Simulation summary

When As2Te3 (Cmc21) is calculated with r2SCAN+D4, the ΔHf is 0.1 eV atom⁻¹. In the lab, As2Te3 (C2/m) shows a formation enthalpy of -38 kJ/mol.
We ran DFT-r2SCAN on ScSi (I41/amd) (spin-restricted) and found that its ΔHf is -0.8 eV atom⁻¹.
We ran DFT-r2SCAN on YSn2 (Cmcm) and found that its ΔHf is -0.6 eV atom⁻¹. Experimentally, it has a formation enthalpy of -194.5 kJ/mol (direct isoperibol calorimetry).
We ran r2SCAN+U+rVV10 on Nb2VO7 (C2) and found that its ΔHf is -2.8 eV atom⁻¹.
When Ti2V3H (I-4m2) is calculated with DFT-r2SCAN, the ΔHf is -0.1 eV atom⁻¹.
When NaAlGe2P4 (I-4) is calculated with DFT-HSE06, the ΔHf is -0.2 eV atom⁻¹.
We ran r2SCAN+rVV10 on HfTe5 (P-3m1) (no spin) and found that its ΔHf is -0.4 eV atom⁻¹.
We ran DFT-r2SCAN on SrPdSc2O6 (P63/mcm) and found that its ΔHf is -2.7 eV atom⁻¹.
We ran DFT-r2SCAN on Zr3Nb2Sn2Si (Cmcm) and found that its ΔHf is -0.4 eV atom⁻¹.
We ran DFT-r2SCAN on Ba2In2SnN4 (P4/mmm) and found that its ΔHf is -0.3 eV atom⁻¹.
When Mo3Bi (Pm-3n) is calculated with r2SCAN+rVV10, the ΔHf is 0.5 eV atom⁻¹.
When BPN2 (Pmn21) is calculated with DFT-r2SCAN, the ΔHf is -0.6 eV atom⁻¹.
When MgCoSb6 (P-1) is calculated with r2SCAN+rVV10, the ΔHf is -0.1 eV atom⁻¹.
When AgPtSe2 (P21/m) is calculated with r2SCAN+rVV10, the ΔHf is -0.3 eV atom⁻¹.
When AuSbS3 (Pbcm) is calculated with r2SCAN+rVV10, the ΔHf is -0.2 eV atom⁻¹.
We ran DFT-r2SCAN on Ni3Pd11Sb2 (Pmmn) and found that its ΔHf is -0.2 eV atom⁻¹.
When HgBeO2 (P1) is calculated with r2SCAN+rVV10, the ΔHf is -1.6 eV atom⁻¹.
We ran DFT-HSE06 on Mg4CoFe10O20 (I41/a) and found that its ΔHf is -2.0 eV atom⁻¹.
When Co3Sn3As4 (P21/c) is calculated with r2SCAN+rVV10, the ΔHf is -0.1 eV atom⁻¹.
When Mn4Ir3Ga (Pmmm) is calculated with DFT-r2SCAN, the ΔHf is -0.4 eV atom⁻¹.
When KBa5Hf4OsTcO18 (P2/m) is calculated with DFT-r2SCAN, the ΔHf is -3.1 eV atom⁻¹.
We ran DFT-r2SCAN on Zr6AlGe (P42) and found that its ΔHf is -0.4 eV atom⁻¹.
We ran DFT-r2SCAN on Ti3Cr3GeSiSb (P-6) and found that its ΔHf is -0.4 eV atom⁻¹.
We ran DFT-r2SCAN on Cr3Zn2N (P4132) and found that its ΔHf is -0.3 eV atom⁻¹.